Computed values

Formula & Space group & System & Functional & Remark & Result & measured \\
\hline
monoclinic Zn₄SSe₂Te & Cm, No. 8 & - & HSE03 & - & calculated band gap 1.9 eV & - \\
trigonal CaMn₂Sb₂ & P3̄m1, No. 164 & (0001) plane strained biaxially by -1.6% & BLYP & - & volume 27 Å³ per atom & - \\
orthorhombic ordered W₀.₂₅Mo₀.₇₅Te₂ & Imm2, No. 44 & uniaxial [100] strain of -0.5% & PBE & doubtful & mean electron effective mass 0.48 electron masses & - \\
orthorhombic aluminum tantalate & Cmc2₁, No. 36 & - & PBE & - & lattice constant a 3.629 Å; lattice constant b 16.12 Å; lattice constant c 5.025 Å; density 6.146 g/cm³; mean distance to the nearest neighbour 1.849 Å; shortest distance from O to its first shell of neighbours 1.801 Å & AlTaO4 (alumotantite, Pbcn): density 7.47 g/cm³ \\
vacancy-ordered double perovskite cesium hexachlorostannate & - & - & HSE06@PBE & - & calculated band gap 4.0 eV & optical gap 4.89 eV (powder, diffuse reflectance) \\
CaF2-type nickel disilicide & - & - & PBE & - & bulk modulus 144 GPa & - \\
rhombohedral Sc₂Ni₂SnTe & R3m, No. 160 & P = 6 GPa & PBEsol & - & lattice constant a 4.211 Å; lattice constant c 20.61 Å; density 7.140 g/cm³; mean distance to the nearest neighbour 2.545 Å; shortest distance from Ni to its first shell of neighbours 2.510 Å; longest distance from Ni to its first shell of neighbours 2.623 Å & - \\
trigonal CdHgSSe & P3m1, No. 156 & - & PET-OMat-S (machine-learned potential) & - & formation energy -0.4 eV per atom & - \\
hexagonal Sc₂V & P6̄m2, No. 187 & - & r2SCAN & - & net magnetic moment 0.3 μB per atom & - \\
rhombohedral perovskite lanthanum gallate & - & - & PBE & - & formation energy -2.6 eV per atom & - \\
HfMoCN & P3m1 & - & r2SCAN & - & volume 11 Å³ per atom & - \\
rhombohedral ordered Ga₀.₅Al₀.₅P & R3m, No. 160 & - & PET-OMAD-S+D3(BJ) (machine-learned potential) & - & elastic constant C44 38.14 GPa; Poisson's ratio (Hill average) 0.282; Vickers hardness (empirical estimate) 6.614 GPa; longitudinal speed of sound in a polycrystal 6.577 km/s; transverse speed of sound in a polycrystal 3.625 km/s; elastic Debye temperature 444.9 K & - \\